Calculated properties

HSE06 predicts that RuIr$_2$Co(100) in I4/mmm, #139 (3.7 Å thick film) (remark: doubtful) has a vacuum work function of 5.10 eV.
LDA predicts that Zr$_3$ZnN in Cmcm, #63 has a near-Fermi-level density of states (DOS, window half-width ≈ 0.4 eV) of 0.683 states/eV per atom.
DD-r2SCANH gives a neutral Va$_{Ge}$ center in ordered Sn$_{0.25}$Ge$_{0.25}$Si$_{0.5}$O$_2$ in P2/m, #10 (48-atom simulation cell) a calculated maximum bandgap in the neighbourhood of the Fermi energy of 2.488 eV, a calculated HOMO-LUMO energy gap ΔE$_{HL}$ of 0.660 eV, a total spin moment m$_s$ of the cell of 4 μ_B and a max. atomic spin moment m$_s$ of 0.807 μ_B.
SevenNet-l3i5 (machine-learned potential) predicts that MgSnO$_2$(100) in Ama2, #40 (14.5 Å thick film) has a surface energy per unit area of 0.59 J m⁻².
r²SCAN gives a neutral Ti$_{W}$ center (site 2 of 2) in W$_2$TiSi$_2$C$_5$ in R3m, #160 (40-atom simulation cell) a near-Fermi-level density of states (DOS, window half-width ≈ 0.4 eV) of 0.342 states/eV per atom.
r²SCAN gives AgAl$_3$(100) in P4/nmm, #129 (5.7 Å thick film) a vacuum work function of 4.12 eV.
HISS gives a nanosheet of Mn$_2$GeBr$_6$ in C2/m, #12 (2 ML) an ionization potential of 7.18 eV.
mBEEF predicts that NiAu$_3$ in I4/mmm, #139 has a near-Fermi-level density of states (DOS, window half-width ≈ 0.4 eV) of 0.706 states/eV per atom.
SevenNet-l3i5 (machine-learned potential) gives β-molybdenum digermanide(100) in I4/mmm, #139 (9.9 Å thick film) a surface energy per unit area of 1.41 J m⁻².
GGA-PBEsol gives the (100) surface of Ba2CuO3 in Immm (9.4 Å film) a vacuum work function of 2.65 eV.
HSE06 gives FrPbBi(010) in Imm2, #44 (10.8 Å thick film) a CBM depth below vacuum of 2.59 eV.
PET-OMat-S (machine-learned potential) gives RhPtGe in F$\bar{4}$3m, #216 a mean atomic volume of 16.3 Å3/atom.
LDA gives a (100) slab of AgBS$_2$ (thickness ≈ 13 Å, indices referred to the ordered cell, Te substituted for the outermost S) a CBM depth below vacuum of 4.21 eV.
r²SCAN gives a Mo$_{Zr}$ center in ordered Hf$_{1.5}$Zr$_{0.5}$N in P$\bar{3}$m1, #164 (1/6 substitution) an a of 6.449 Å, a length of lattice vector c of 5.163 Å, an average distance from the dopant site to its 3 nearest neighbors of 2.261 Å and a relative change in volume per atom of -1.401 %.
Experimentally, NiMoO4 (C2/m) has an ordered moment of 1.62 μB (for Ni, 1.5 K, neutron powder diffraction). GGA-PBEsol predicts that wolframite-type nickel molybdate (remark: not the ground state) has a max. atomic spin moment m$_s$ of 1.476 μ_B.
As measured, NaAlSi (P4/nmm) has a = 4.122, c = 7.363 Å (anti-PbFCl type, tetragonal, XRD). r²SCAN predicts that NaAlSi in P4/nmm has an a of 4.108 Å and a length of lattice vector c of 7.305 Å.
r²SCAN predicts that a Co$_{Ti}$ center in Ti$_2$AlN MAX phase (1/16 substitution) has a substitutional energy of 2.63 eV.
BLYP predicts that RuIr$_3$(11$\bar{2}$0) in R$\bar{3}$m, #166 (12.1 Å thick film) has a near-Fermi-level density of states (DOS, window half-width ≈ 0.2 eV) of 1.244 states/eV per atom.
GGA-PBEsol gives RhPtCu$_4$(101) in P4/mmm, #123 (10.5 Å thick film) a vacuum work function of 4.85 eV.
r²SCAN predicts that a neutral Va$_{In}$ center in MgSc$_2$In in Pmmm, #47 (32-atom simulation cell) has an average outward displacement of the defect's nearest neighbors of 0.010 Å and a maximum change in position of a host atom of 0.081 Å.
optPBE-vdW gives Ta$_8$Cd$_2$C$_4$AsP in Imm2, #44 a calculated energy band gap of 0.00 eV.
HSE06 predicts that RhSbO$_4$(010) in P2$_1$/c, #14 (6.9 Å thick film) has a calculated energy band gap of 2.17 eV.
r²SCAN predicts that a W$_{Mo}$ center in MoN (molybdenum mononitride) in P3m1, #156 (1/18 substitution) has a near-Fermi-level density of states (DOS, window half-width ≈ 0.4 eV) of 0.549 states/eV per atom.
mBEEF gives a neutral Va$_{Au}$ center in BaMgAu$_2$Ga in I$\bar{4}$m2, #119 (25-atom cell, chemical potentials of the pure elements) (remark: doubtful: it includes the strain energy of another functional's geometry) an E$_{form}$ of 1.70 eV.
r²SCAN gives a neutral Ge vacancy in Y4GeSnSe2 in I-4m2 (32-atom cell, from the pure elements) an E$_{form}$ of 2.74 eV.
HSE06 gives Sc$_2$PdAg(110) in Fm$\bar{3}$m, #225 (9.4 Å thick film) a calculated energy band gap of 0.00 eV.
BEEF-vdW gives Al$_4$In$_2$PSb$_5$ in Aem2, #39 a calculated energy band gap of 0.71 eV.
r2SCAN+SOC gives a neutral B$_{i}$ center in ScZrCu$_{10}$ in Pmmm, #47 (24-atom simulation cell) a near-Fermi-level density of states (DOS, window half-width ≈ 0.4 eV) of 0.523 states/eV per atom.
r²SCAN gives RuRh$_3$Co$_2$(11$\bar{2}$0) in P3m1, #156 (7.9 Å thick film) a ⟨d$_{NN}$⟩ of 2.485 Å, a slab thickness between the outermost nuclei of 6.569 Å and a min. internuclear distance of 2.367 Å.
As measured, S (Fddd) has a band gap of 2.6 eV (300 K). GGA-PBEsol gives S (sulfur) in P3$_2$21, #154 a calculated maximum bandgap in the neighbourhood of the Fermi energy of 1.876 eV and a calculated HOMO-LUMO energy gap ΔE$_{HL}$ of 1.876 eV.
r2SCAN+SOC gives Sr$_3$BiS$_4$(100) in I4/mmm, #139 (9.0 Å thick film) (remark: doubtful: it includes the strain energy of another functional's geometry) a surface energy per unit area of 0.37 J m⁻².
In experiments on SrTiO3 (Pm-3m), the band gap is 3.2 eV (powder, photoelectrochemical photocurrent spectrum). LDA predicts that cubic SrTiO3 in Pm-3m has a calculated maximum bandgap in the neighbourhood of the Fermi energy of 1.746 eV and a calculated HOMO-LUMO energy gap ΔE$_{HL}$ of 1.746 eV.